Simulation summary

Compound	Symmetry	System	measured	Functional	Calculated smallest direct gap [eV]
cubic BaTiO3	Pm-3m	-	band gap = 3.41 eV (thermal gap from high-temperature equilibrium conductivity (above 600 C), conductivity minimum vs PO2)	GW (G0W0@LDA)	3.330
tetragonal LaBiGa$_2$O$_6$ (lanthanum bismuth gallium oxide)	P4/mmm	-	-	DFT (PBE)	2.719
rhombohedral ordered Sn$_{0.2}$Si$_{0.8}$C	R3m	(10$\bar{1}$0) in-plane biaxial strain of +2.4%	-	DFT (PBE)	2.685
orthorhombic Ga$_2$BAs$_3$	Imm2	(010) in-plane biaxial strain of -3%	-	LAK	1.202
KScTi2O6	P4/mmm	-	-	hybrid DFT (HSE06)	3.344
rhombohedral ordered CuCl$_{0.5}$Br$_{0.5}$	R$\bar{3}$m	-	-	DFT (PBEsol)	0.585
B4 MgO	-	using the ZnO cell parameters	unstrained MgO (rock-salt, Fm-3m): band gap = 7.8 eV (approximate)	B3LYP	5.806
orthorhombic Li$_4$C$_2$PN$_3$	Amm2	uniaxial strain ∥ [001]: +1.2%	-	HSE06@PBE	3.023
monoclinic Pb$_4$CdS$_4$Se	Cm	-	-	WC	0.735
orthorhombic ordered Si$_{0.5}$Ge$_{0.5}$	Imm2	(100) in-plane biaxial strain of -0.75%	-	HSE06@PBE	1.622
C	Fd-3m	-	smallest direct gap = 7.3 eV (diamond)	hybrid DFT (HSE06)	6.990
β-Y$_2$Si$_2$O$_7$	-	-	-	revTPSS	4.989
rhombohedral ordered Sc$_{0.75}$Al$_{0.25}$N	R$\bar{3}$m	-	-	PBE0	3.374
MgZn5O6	Cm	-	-	DFT (PBE)	1.074
brookite (TiO$_2$)	-	(100) in-plane biaxial strain of +1.5%	unstrained TiO2 (brookite, Pbca): band gap = 3.2 eV (direct)	hybrid DFT (HSE06)	3.931
perovskite CsCaF$_3$	-	-	-	hybrid DFT (HSE06)	9.224
hexagonal BeLu$_2$P$_2$S	P$\bar{6}$m2	-	-	hybrid DFT (HSE06)	2.195
ScGa3Al2N6	P3m1	at 4 GPa	-	HSE03	3.653
hexagonal BN	P$\bar{6}$m2	-	BN (hexagonal (layered), P63/mmc): smallest direct gap = 6.42 eV (film, 300 K, photocurrent excitation spectroscopy)	HSE06@PBE	5.832
YTaO4	P-4m2	-	YTaO4 (C2/c): band gap = 5.0 eV (transmittance)	GW (G0W0@PBE)	4.040
tetragonal ordered Sn$_{0.25}$Si$_{0.75}$	P$\bar{4}$m2	under biaxial strain of +2% in the (110) plane, other dimensions fixed	-	GW (G0W0@PBE)	0.801
rhombohedral Ca$_2$PI	R$\bar{3}$m	+2.4% strain along [11$\bar{2}$0], no Poisson relaxation	-	PBE+D3(BJ)	1.843
trigonal ordered In$_{0.5}$Al$_{0.5}$N	P3m1	at p = 20 GPa	In0.5Al0.5N (alloy, wurtzite, P63mc): optical gap = 2.56 eV (film, sputtered on sapphire, degenerate n-type 10^20-10^21 cm-3, Burstein-Moss shifted)	PBE+D3(BJ)	1.189
Sc5InN6	P2/m	-	-	hybrid DFT (HSE06)	1.549
Zn2As2O7	C2/m	-	-	PBE+D3(BJ)	2.116
tetragonal Ti$_2$CO$_2$	I$\bar{4}$m2	-	-	hybrid DFT (HSE06)	1.882
otavite (CdCO$_3$)	R$\bar{3}$c	(0001) in-plane biaxial strain of +1.5%	-	HSE06@PBE	5.407
tetragonal Cs$_2$SnClI$_5$	I4mm	-	-	r2SCAN+D3(BJ)	0.685
trigonal Ge$_2$Si	P3m1	-	-	hybrid DFT (HSE06)	1.095
LiAlZr2O6	Pmm2, No. 25	-	-	GW (G0W0@PBE)	3.980
monoclinic KCuH$_2$Te$_2$	Pm	using the KNaH$_2$Te$_2$ cell parameters	-	SCAN	1.256
monoclinic ordered In$_{0.25}$Ga$_{0.25}$Al$_{0.5}$Sb	Cm	-	-	HSE06@PBE	0.924